Computed values

Calculations on Co3RuW2 in #166 with GGA-PBEsol yield an average volume per atom of 12 Å^3/atom.
With GGA-PBEsol, we obtain for Al3Rh4Sc in #166 an average volume per atom of 14 Å^3/atom.
With r²SCAN, we obtain for Hg3Au4 in #71 an average volume per atom of 19 Å^3/atom.
Calculations on Ni3Rh5 in #65 with MACE-MPA-0 (machine-learned potential) yield a ΔHf of 0.0 eV atom⁻¹.
Calculations on Ti2Sn in P63/mmc (+3.6% shear strain between [1-100] and [0001]) with r²SCAN (remark: doubtful: the average over energy may be far from the value at the Fermi level itself, and can even change the other way) yield an average DOS within approximately ±0.2 eV of the Fermi level of 0.485 states/eV per atom.
Experimentally, Sb2O3 (Fd-3m) at ambient pressure has an optical gap of 4.0 eV (roughly, for indirect transitions, at an unstated temperature, by optical measurements). With r2SCANh, we obtain for Sb2O3 in #11 (under an applied pressure of 8 GPa) a calculated Eg of 3.0 eV.
With vdW-DF-cx, we obtain for Al4CuNi2Pt in #99 (remark: doubtful: it includes the strain energy of another functional's geometry) a ΔHf of -0.6 eV atom⁻¹.
With GGA-PBEsol, we obtain for MnReB8 in P2/m an average DOS within approximately ±0.2 eV of the Fermi level of 0.235 states/eV per atom, a spin polarization near the Fermi level of -12.43 %, a Hill-averaged shear modulus GH of 228.5 GPa, an E_VRH of 543.2 GPa, a largest on-site spin moment of 0.540 Bohr magnetons and a Poisson's ratio (Hill) of 0.189.
In experiments on H8TiN2F6 (P-3m1) at ambient pressure, the volume is 8.39 Å³/atom (diffraction). With LDA, we obtain for H8TiN2F6 in P-3m1 (at 2 GPa) an average volume per atom of 7 Å^3/atom.
With LDA, we obtain for LiGeBiSe3 in #156 an average volume per atom of 22 Å^3/atom.
With GAM, we obtain for Ga5Al2N4As3 in #44 an average DOS within approximately ±0.4 eV of the Fermi level of 0.124 states/eV per atom.
With r²SCAN, we obtain for Mn2P in #194 a bulk modulus of 226 GPa.